When unstrained Mg2Si (Fm-3m) is measured, the highest zone-centre phonon is 266.9 cm⁻¹ (300 K, infrared-active TO mode). Within N12, cubic Mg2Si ((111) biaxial strain, ε∥ = +2%, ε⊥ = 0) (remark: without LO-TO splitting) is found to have a top optical phonon of 301 cm⁻¹. triclinic ZnCdAl2I8 [P1] was studied in r²SCAN+D3(BJ), where its energy of formation equals -0.9 eV per atom. In experiments on unstrained TiO2 (brookite, Pbca), the refractive index is 2.583 (single crystal, lower of two listed indices). In experiments on unstrained TiO2 (rutile, P42/mnm), the electronic permittivity is 7.37 (weighted mean over directions). brookite TiO2 (ε_[001] = -0.8%, uniaxial) was studied in r2SCAN, where its lowest optical phonon at the zone centre (negative if imaginary) equals 123.6 cm⁻¹, its mean electronic relative permittivity equals 6.383 and its long-wavelength refractive index (mean over directions) equals 2.527. Within PBEsol, rhombohedral NaFeO3 [R-3] is found to have a largest spin moment on one atom of 2.062 μB.